YScSi2O7 in C2, monoclinic by MACE-MPA-0 (machine-learned potential) -> energy of mixing from Sc2Si2O7 and Y2Si2O7 in the C2/m structure -0.011 meV/atom
ZrSn2S6 in C2/m, monoclinic, 2D slab, 2-layer slab by PBE+D3(BJ) -> hole mass (harmonic mean over directions) 0.349 m_e
HfZrSi2O8 in I-4, tetragonal by DFT-PBEsol -> formation energy -3.18 eV/atom
Tl3Br2I in P-6m2 by DFT-PBEsol -> elastic Debye temperature 92.72 K
Hf2CO(10-10) in R-3m, rhombohedral, 3.8 Å thick film by DFT-PBE -> density of states within about 0.2 eV of the Fermi level 0.465 states/eV per atom
HfGa(11-20) in P-6m2, hexagonal, 9.4 Å thick film by DFT-PBEsol -> density of states within about 0.2 eV of the Fermi level 0.854 states/eV per atom
WMoGe2Si2 in Amm2, (010) surface, 7.0 Å film by DFT-PBE -> mean distance to the nearest neighbour 2.556 Å, distance between the film's outermost nuclei 5.052 Å, shortest distance between two atoms 2.514 Å
MoSeTe, sheet by DFT (LDA) (remark: doubtful) -> ionization energy 5.19 eV
Bi2Sb2SSe5 in Pm by PBE+D3 (remark: doubtful: the gap is so narrow that the bands may be inverted) -> mean electron effective mass 0.23 m_e
ordered In0.5Ga0.5Sb(11-20) in P3m1, trigonal, 8.9 Å thick film by DFT-PBEsol -> mean distance to the nearest neighbour 2.682 Å, distance between the film's outermost nuclei 7.545 Å, shortest distance between two atoms 2.616 Å
ordered Sb2Se1.5Te1.5, 2D slab by DFT (LDA) -> ionization energy 5.32 eV
MoFe2B4(001) in Immm, orthorhombic, 6.3 Å thick film by DFT-r2SCAN (remark: doubtful) -> work function 4.34 eV
TiAlO3 in R3c, rhombohedral by r2SCAN+rVV10 (remark: doubtful: it includes the strain energy of another functional's geometry) -> energy of mixing from Al2O3 and Ti2O3 in the R-3c structure 123.9 meV/atom
ZnCl2 in Pna21, orthorhombic by DFT-PBEsol -> formation energy -1.16 eV/atom; vs lab value: formation enthalpy -415.1 kJ/mol, or -1.434 eV per atom (at 298 K)
TaWSSe3 in P3m1, trigonal, neutral Se-site vacancy (site 1 of 3), 24-atom supercell, elemental reference states by PBE+D3(BJ) -> formation energy 2.74 eV
Ga3Al3AsP2Sb3 in P31m, trigonal by PBE+D3(BJ) -> formation energy -0.23 eV/atom
ordered GaSe0.5S0.5 in P3m1, trigonal, 2D slab, 4-layer slab by DFT (LDA) (remark: doubtful) -> ionization energy 5.96 eV
WMo2 in Fmmm, (010) surface, 4.4 Å film by EAM (force field) -> surface energy 2.30 J/m2
rock-salt ScN(001), 6.8 Å thick film by HSE06+D3(BJ) -> ionization energy 4.04 eV
ordered Sn0.25Si0.25Ge0.5(11-20) in R3m, rhombohedral, H-passivated thin film, t = 8.2 Å by DFT-PBEsol -> ionization energy 4.51 eV
Cd6SnSb in P4/mmm, tetragonal by rSCAN -> density of states within about 0.4 eV of the Fermi level 0.401 states/eV per atom
VPBr in P63mc, hexagonal by PBE+D3(BJ) -> volume 18.2 Å³/atom
BiPd(11-20) in P63/mmc, hexagonal, 8.5 Å thick film by DFT (LDA) -> work function 4.62 eV
ScIn2GaO6 in R3, rhombohedral by DFT-HSE06 -> calculated widest gap near the Fermi level 3.742 eV, calculated gap between filled and empty levels 3.742 eV